Calculations on Cs3IrF7 in P4/mbm with DFT-HSE06 yield a calculated VBM–CBM gap of 2.14 eV.
Calculations on Ba3Ti3O6(BO3)2 in P-62m with DFT-HSE06 yield a calculated VBM–CBM gap of 3.73 eV.
With DFT-HSE06, we obtain for SrAs2S4 in P1 a calculated VBM–CBM gap of 2.09 eV.
With DFT-HSE06, we obtain for BaSrSiS4 in Pnma a calculated VBM–CBM gap of 3.94 eV.
Calculations on Li3ScO3 in R-3 with DFT-HSE06 yield a calculated VBM–CBM gap of 6.49 eV.
With DFT-HSE06, we obtain for Ba8V7O22 in R-3m a calculated VBM–CBM gap of 0.35 eV.
As measured, CaZn2N2 (P-3m1) has a band gap of 1.8 eV (trigonal P-3m1, powder, 300 K, diffuse reflectance). Calculations on CaZn2N2 in P-3m1 with an optimally tuned hybrid with spin-orbit coupling yield a calculated VBM–CBM gap of 1.78 eV.
With DFT-HSE06, we obtain for Cu2InAlTe4 in I-4 a calculated VBM–CBM gap of 1.50 eV.
With DFT-HSE06, we obtain for OsAl3 in P42/mnm a calculated VBM–CBM gap of 0.83 eV.
With DFT-HSE06, we obtain for Bi2OSe2 in C2/m a calculated VBM–CBM gap of 1.48 eV.
With DFT-HSE06, we obtain for HgCdPCl in Pmma a calculated VBM–CBM gap of 2.60 eV.
Calculations on Zr2TaC2 in Pmmm with DFT-r2SCAN yield a calculated VBM–CBM gap of 0.00 eV.
Calculations on Ba2Zr3S8 in C2/m with DD-r²SCANH with spin-orbit coupling yield a calculated VBM–CBM gap of 2.82 eV.
In experiments on Sr2MgWO6 (I4/m), the band gap is 3.6 eV (powder, diffuse reflectance). Calculations on Sr2MgWO6 in C2/m with DFT-HSE06 yield a calculated VBM–CBM gap of 4.48 eV.
With DFT-HSE06, we obtain for Mg2SnSe4 in Pnma a calculated VBM–CBM gap of 2.37 eV.
With DFT-HSE06, we obtain for AgCdSb in F-43m a calculated VBM–CBM gap of 0.00 eV.